{"formula": "tetragonal YSc₂N₃", "sg": "I4/mmm", "case": "+2.4% (001) biaxial strain, out-of-plane dimension fixed", "xc": "DFT-PBEsol", "strain-induced change in total energy [meV/atom]": 18.83, "mean biaxial stress (tension positive) [GPa]": 9.758}
{"formula": "rhombohedral MoW₃S₈", "sg": "R3m", "case": "-2.25% (0001) biaxial strain, out-of-plane dimension fixed", "xc": "PBE+D3(BJ)", "strain-induced change in total energy [meV/atom]": 17.99, "mean biaxial stress (tension positive) [GPa]": -7.536}
{"formula": "TaNbC", "sg": "P3m1", "case": "+3% biaxial strain in the (10-10) plane", "xc": "DFT-r2SCAN", "strain-induced change in total energy [meV/atom]": 34.73, "mean biaxial stress (tension positive) [GPa]": 12.40}
{"formula": "trigonal SnSi₅", "sg": "P3m1", "case": "-1.2% isotropic strain within the (0001) plane", "xc": "GFN1-xTB (tight binding)", "average volume per atom [Å3/atom]": 23.0}
{"formula": "WMoSe4", "sg": "P-6m2", "xc": "DFT (LDA)", "calculated band gap [eV]": 0.73, "experimental value": "Mo0.5W0.5Se2 (monolayer, P63/mmc): optical gap = 1.57 eV (monolayer, 300 K, photoluminescence)"}
{"formula": "monoclinic Pb₆HgZnSe₈", "sg": "P2/m", "xc": "PBE0@PBE", "calculated band gap [eV]": 1.89}
{"formula": "rhombohedral zinc metastannate (ZnSnO₃)", "sg": "R32", "xc": "DFT-PBEsol", "calculated smallest valence-to-conduction band gap at the same k-point [eV]": 1.252, "experimental value": "ZnSnO3 (R-3): optical gap = 3.7 eV (at an unstated temperature, by optical absorption)"}
{"formula": "monoclinic Ga₂PAs", "sg": "Cm", "case": "[100] axis strained uniaxially by +1.5%", "xc": "WC", "average volume per atom [Å3/atom]": 22.0}
{"formula": "rhombohedral germanium telluride", "xc": "PET-OMat-S (machine-learned potential)", "average volume per atom [Å3/atom]": 28.3, "experimental value": "GeTe (Fm-3m): volume = 27.16 Å³/atom (diffraction)"}
{"formula": "monoclinic La₂LuAlO₆", "sg": "C2/m", "case": "[001] axis strained uniaxially by +0.8%", "xc": "DFT (LDA)", "calculated smallest valence-to-conduction band gap at the same k-point [eV]": 3.856}
{"formula": "CdF2", "case": "sheet, +1% biaxial strain in its plane", "xc": "DFT-PBE", "strain-induced change in total energy [meV/atom]": 1.155, "average in-plane stress σ2D (+ tensile, − compressive) [N/m]": 0.578}
{"formula": "cubic calcium ruthenium trioxide", "xc": "DFT-PBEsol", "remark": "doubtful", "electronic density of states near the Fermi level (within about 0.2 eV) [states/eV per atom]": 0.551}
{"formula": "rhombohedral MgCd₂ZnSe₄", "sg": "R3m", "xc": "DFT-r2SCAN", "effective mass of electrons [mₑ]": 0.13}
{"formula": "ZrSnS4", "case": "sheet, +3% uniaxial strain in its plane, at right angles to a shortest lattice vector", "xc": "HSE06@PBE", "calculated smallest valence-to-conduction band gap at the same k-point [eV]": 1.805}
{"formula": "monoclinic Na₂P₂Te₃S₃", "sg": "Cm", "case": "in the unit cell of Ag₂P₂Te₃S₃", "xc": "DFT-PBE", "mean nearest-neighbor separation [Å]": 2.334, "mean distance between the sodium site and the 4 closest atoms [Å]": 3.063}
{"formula": "monoclinic PbSbS₂Br", "sg": "C2/m", "xc": "DFT-PBEsol", "aggregate shear-wave velocity VS [km s⁻¹]": 1.662, "Debye temperature from elastic wave velocities [K]": 182.7}
{"formula": "tetragonal NbZrWN₃", "sg": "I4mm", "xc": "MACE-MPA-0 (machine-learned potential)", "average volume per atom [Å3/atom]": 11.4}
{"formula": "Ga4AlAs5", "sg": "Imm2", "case": "-0.75% uniaxial strain along [100]", "xc": "PBE+D3", "orientationally averaged effective hole mass (harmonic average) [mₑ]": 0.097}
{"formula": "rhombohedral magnesium germanium nitride (MgGeN₂)", "sg": "R3m", "case": "+2% isotropic strain within the (0001) plane", "xc": "DFT (LDA)", "average volume per atom [Å3/atom]": 12.1}
{"formula": "cubic Ag₃Sn", "sg": "Pm3̄m", "xc": "DFT (LDA)", "electronic density of states near the Fermi level (within about 0.2 eV) [states/eV per atom]": 0.285, "GH [GPa]": 28.68, "Hill Young's modulus EH [GPa]": 79.47, "elastic constant C11 [GPa]": 143.4, "elastic constant C12 [GPa]": 101.8, "elastic constant C44 [GPa]": 35.59, "experimental value": "Ag3Sn (Pmmn): Young's modulus = 75 GPa (nanoindentation)"}
{"formula": "orthorhombic HfZr₂VN₄", "sg": "Pmm2", "case": "[010] axis strained uniaxially by +1.2%", "xc": "DFT-PBE", "unit-cell edge length a [Å]": 3.174, "unit-cell edge length b [Å]": 4.570, "unit-cell parameter c [Å]": 6.319, "mass density [g cm⁻³]": 8.479, "mean nearest-neighbor separation [Å]": 2.210, "minimum distance from Hf to its nearest neighbors [Å]": 2.181}
{"formula": "tetragonal RuNiSn₈", "sg": "I4̄c2", "xc": "DFT-PBEsol", "unit-cell edge length a [Å]": 6.247, "unit-cell parameter c [Å]": 22.84, "mass density [g cm⁻³]": 8.269, "mean nearest-neighbor separation [Å]": 2.704}
{"formula": "SiO2", "sg": "Cmce", "case": "+1.5% uniaxial strain along [010], other dimensions held", "xc": "HSE06@PBE", "calculated smallest valence-to-conduction band gap at the same k-point [eV]": 7.172, "experimental value": "unstrained SiO2 (P42/mnm): optical gap = 8.75 eV (single crystal, 290 K, optical absorption threshold)"}
{"formula": "trigonal Pt₃SSe₅", "sg": "P3m1", "case": "-1.5% isotropic strain within the (0001) plane", "xc": "DFT-PBEsol", "electronic density of states near the Fermi level (within about 0.2 eV) [states/eV per atom]": 0.227}